Computed values

(100)-oriented Au3CuSn4 surface (C2/m), 5.5-Å-thick slab by DFT (PBE) => surface energy γ 0.74 J/m²
(0001)-oriented hexagonal NbSi2 surface, 11.0-Å-thick slab by RPBE => vacuum work function 3.96 eV; vs observed: NbSi2 (P6222): work function 4.34 eV
TlAg (Pm-3m) by DFT (PBEsol) (remark: doubtful) => electronic density of states near the Fermi level (within about 0.4 eV) 0.344 states/eV per atom, alloy formation energy referenced to the Im-3m phases of thallium and silver 125.1 meV atom⁻¹
(100)-oriented alpha-TiO surface (C2/m), 14.1-Å-thick slab by rev-vdW-DF2 => vacuum work function 2.88 eV; vs observed: TiO (phase not stated): work function 4.7 eV (photoemission spectroscopy)
KNaPbPN (Pmm2) by DFT (PBE) => V/N 27.2 Å3/atom
(110)-oriented MgO surface, 4.5-Å-thick slab by GLLB-SC => calculated direct band gap 4.700 eV; vs observed: bulk MgO (Fm-3m): band gap 7.8 eV
α-BeCl2 (Ibam), Te substituting for Cl, 12.5% Te by r2SCAN+D3(BJ) => lattice parameter along the a axis 5.287 Å, length of lattice vector b 10.31 Å, c-axis lattice parameter 5.281 Å, average distance from the impurity site to the 2 nearest atoms 2.423 Å, change in cell volume per atom 10.68 %
In5Ga2AlSb8 (Amm2), neutral Li interstitial, 32-atom cell, from the pure elements by PBEsol+D3(BJ) (remark: doubtful: it includes the strain energy of another functional's geometry) => E_f -0.45 eV
HfZrC2 (R-3m), neutral V(Hf), 28-atom supercell, referenced to the pure elements by DFT (PBEsol) => E_f 9.70 eV
Zr2TiSe6, 2D slab by DFT (PBE) => ionization energy 5.41 eV
Mg3CuO4 (Pm-3m), neutral V(Cu), 32-atom simulation cell by DFT (PBEsol) => electronic density of states near the Fermi level (within about 0.4 eV) 0.163 states/eV per atom
trigonal Se (P3_221), neutral F(i), 27-atom supercell, referenced to the pure elements by PBE+rVV10L (remark: doubtful: it includes the strain energy of another functional's geometry) => E_f -0.42 eV
La3In4Cl (I4/mcm) by DFT (PBEsol) => formation enthalpy -0.92 eV atom⁻¹
InSbSe3 (R3m), sheet, 1 layer by hybrid DFT (HSE06) => calculated E_g 1.23 eV; vs observed: bulk InSbSe3 (α, orthorhombic): band gap 1.1 eV
(11-20)-oriented rhombohedral NiS surface, 14.1-Å-thick slab by DFT (PBE) => vacuum work function 5.14 eV
TaGeSi (P3212), (0001) surface, 8.9 Å film by DFT (PBEsol) => calculated E_g 0.00 eV; vs observed: bulk TaGeSi (phase not stated): band gap 0 eV (metallic, no gap)
Zr3CN2 (I4/mmm) by RPBE => electronic density of states near the Fermi level (within about 0.4 eV) 0.254 states/eV per atom
Al3As2Sb (P3m1), (11-20) surface, 10.3 Å film by DFT (PBE) (remark: doubtful: it includes the strain energy of another functional's geometry) => surface energy γ 0.58 J/m²
SnPb2CGe2 (C2) by DFT (PBEsol) => ρ_calc 7.429 g/cc, mean NN distance 2.498 Å, average distance d_avg from Sn to the 4 nearest atoms 2.460 Å, average distance d_avg from Pb to the 4 nearest atoms 2.622 Å
LiTi2S4 (Fd-3m) by DFT (PBEsol) => lattice parameter along the a axis 10.04 Å
(100)-oriented IrPtO4 surface (Cmmm), 12.9-Å-thick slab by DFT (PBE) => electronic density of states near the Fermi level (within about 0.2 eV) 0.746 states/eV per atom
GeSi2N4 (P2_1/m) by DFT (PBE) (remark: doubtful: it includes the strain energy of another functional's geometry) => formation enthalpy -0.73 eV atom⁻¹
(110)-oriented Co2Cu2Al surface (Imm2), 6.2-Å-thick slab by DFT (LDA) => net spin moment 0.53 μB/atom
SnGeTe2 (P4/mmm), (110) surface, 6.1 Å film by WC => conduction band minimum below the vacuum level 3.69 eV